## LiRuO3 (R3c), (11-20) surface, 10.0 Å film
PBEsol results
mean distance to the closest neighbouring atom: 1.852 Å
slab thickness d between the centres of the outermost atoms: 9.856 Å
minimum atomic pair distance r_min: 1.721 Å

## tetragonal zircon BiO4V, lithium replacing vanadium (Li_{V}), 1 in every 6 substituted
r2SCAN results
remark: doubtful
calculated largest Eg near the Fermi energy: 1.111 eV

## cubic Mo-Ir compound Mo3Ir (Pm-3n), hafnium replacing molybdenum (HfMo), 4.17% Hf doping
r2SCAN results
remark: doubtful
density of electronic states g(E) within roughly 0.4 eV on either side of the Fermi level: 1.036 states/eV per atom

## tetragonal Ga2SSe2 (I41md), neutral vacancy on the sulfur sublattice (VS), 30-atom supercell
HSE06 results
calculated largest Eg near the Fermi energy: 0.946 eV
calculated energy separation between the highest filled and lowest empty states: 0.946 eV

## Ga9Al6P3As11Te (P1)
r2SCAN results
unit-cell parameter a: 6.938 Å
length of lattice vector b: 9.832 Å
cell parameter along the c axis: 10.65 Å

## α-CuInSe2, antimony replacing indium (SbIn), 25% Sb doping
r2SCAN results
unit-cell parameter a: 5.859 Å
cell parameter along the c axis: 11.74 Å
mean distance between the dopant and its 4 nearest neighbours: 2.782 Å
ΔV_atom/V_atom: 2.520 %

## monoclinic scandium vanadium oxide (ScVO4) (C2/c)
HSE06 results
calculated largest Eg near the Fermi energy: 3.932 eV
calculated energy separation between the highest filled and lowest empty states: 3.932 eV
experimental value: ScVO4 (I41/amd): optical gap = 3.49 eV (77 K, lowest band of the luminescence excitation spectrum)

## trigonal strontium calcium copper phosphide (SrCaCu2P2) (P-3m1), (11-20)-oriented surface, 8.0 Å slab
r2SCAN+rVV10 results
electron affinity (EA): 2.59 eV

## monoclinic Mo-Ag compound Mo5Ag (C2/m)
HSE06 results
remark: doubtful: it includes the strain energy of another functional's geometry
formation enthalpy: 0.36 eV/atom

## Mg3VRh4 (P4/mmm)
PBEsol+SOC results
magnetization M: 0.04 μB per atom

## tetragonal U-Co-Al compound U2Co2Al (P4/mbm), (100)-oriented surface, 3.5 Å slab
PBEsol+SOC results
density of electronic states g(E) within roughly 0.2 eV on either side of the Fermi level: 2.257 states/eV per atom
maximum local spin moment: 0.571 Bohr magnetons
magnitude of the largest atomic orbital magnetic moment: 0.453 Bohr magnetons

## tetragonal BGeNaO4 (I-4), (100)-oriented surface, 4.8 Å slab
r2SCAN results
surface formation energy: 0.55 J m⁻²

## monoclinic copper indium tin antimonide (Cu4In3Sn3Sb2) (Cm)
HSE06 results
calculated band gap Eg: 0.00 eV

## BeZnS2 (P-4m2)
r2SCAN results
calculated largest Eg near the Fermi energy: 3.520 eV
calculated energy separation between the highest filled and lowest empty states: 3.520 eV

## monoclinic vanadium tin sulfide (V2Sn3S10) (C2/m)
r2SCAN results
density of electronic states g(E) within roughly 0.4 eV on either side of the Fermi level: 0.271 states/eV per atom
DOS spin polarization near EF: 68.23 %
maximum local spin moment: 1.088 Bohr magnetons

## cubic Y-Ga compound YGa3 (Pm-3m), (111)-oriented surface, 14.6 Å slab
PBEsol results
density of electronic states g(E) within roughly 0.2 eV on either side of the Fermi level: 0.353 states/eV per atom

## tetragonal palladium sulfide (PdS) (P42/mmc), (101)-oriented surface, 15.1 Å slab
r2SCAN results
surface formation energy: 0.74 J m⁻²

## tetragonal Mg-Ti-Ir-Pt compound MgTiIrPt (I-4m2), cobalt replacing platinum (CoPt), 1 in every 8 substituted
PBEsol results
remark: doubtful: the average over energy may be far from the value at the Fermi level itself, and can even change the other way
density of electronic states g(E) within roughly 0.4 eV on either side of the Fermi level: 0.338 states/eV per atom

## monoclinic Ge6Si5Sn (P2), neutral silicon self-interstitial (Si_{i}), 24-atom supercell
PBE0 results
maximum local spin moment: 0.000 Bohr magnetons

## Al2BP3, (100)-oriented film, roughly 7 angstroms thick, using the ordered phase's crystallographic axes, outermost phosphorus atoms replaced by nitrogen
TASK results
valence band maximum below the vacuum level: 4.73 eV

## MoVTe4 (P-3m1), Sb substituting for V, 1 in 6
HSE06 results
remark: doubtful: the moment doesn't fit the electron count, so bands are partly filled on this k-mesh
calculated energy separation between the highest filled and lowest empty states: 0.000 eV
net spin magnetization integrated over the cell: 5.5 Bohr magnetons
maximum local spin moment: 1.748 Bohr magnetons

## trigonal Ag-Cu-Al compound AgCu3Al6 (P3m1)
HSE06 results
density of electronic states g(E) within roughly 0.4 eV on either side of the Fermi level: 0.227 states/eV per atom

## Y8PtGe3Te4 (R-3m), neutral Ge vacancy, 32-atom cell, from the pure elements
optB88-vdW results
remark: doubtful: it includes the strain energy of another functional's geometry
E_f: 2.73 eV

## hexagonal Nb-Cu compound NbCu2 (P6/mmm), hafnium replacing niobium (HfNb), 1 in every 12 substituted
rMS-RPBEl results
remark: doubtful
density of electronic states g(E) within roughly 0.4 eV on either side of the Fermi level: 0.302 states/eV per atom

## rhombohedral Ga6N5P (R3)
PBEsol results
electron band mass: 0.14 m₀

## Zr2Ag3 (I4/mmm), (110) surface, 4.7 Å film
LDA results
remark: doubtful: it includes the strain energy of another functional's geometry
surface formation energy: 1.59 J m⁻²

## Ge5Si7 (P2), neutral Ge vacancy (site 3 of 3), 48-atom cell
GFN1-xTB (tight binding) results
calculated energy separation between the highest filled and lowest empty states: 0.000 eV

## Pt4GaSi (P4/mmm), Ge substituting for Ga, 1 in 4
PBEsol results
substitution energy: 0.42 eV

## hexagonal Mg-Au compound Mg3Au (P63cm), copper replacing gold (CuAu), 1 in every 6 substituted
HSE06 results
substitution energy: 1.46 eV

## monoclinic Lu-Pd-Au compound LuPd2Au2 (C2/m)
PET-OMat-S (machine-learned potential) results
shear sound speed (polycrystalline): 1.603 km s⁻¹
elastic Debye temperature θD: 205.7 K

## tetragonal Mn-Au-Ag compound MnAu2Ag (I-4m2)
TASK results
density of electronic states g(E) within roughly 0.2 eV on either side of the Fermi level: 0.309 states/eV per atom
average electron speed at the Fermi level: 10.28 10⁵ m/s
DOS spin polarization near EF: -20.78 %
maximum local spin moment: 4.407 Bohr magnetons

## 2H-YCuO2 (P63/mmc), Ni substituting for Cu, 1 in 8
HSE06 results
remark: doubtful
calculated largest Eg near the Fermi energy: 2.064 eV
experimental value: undoped YCuO2 (phase not stated): optical gap = 3.5 eV